Computed values

| crystal | space group | functional | cell volume per atom [Å3/atom] | experiment |
|---|---|---|---|---|
| HfSi4C3Ge2 | P3m1 | PBEsol | 13.7 | - |
| BaZnPF | P4/nmm | PBEsol+D3(BJ) | 19.1 | volume 20.42 Å³/atom (293 K, diffraction) |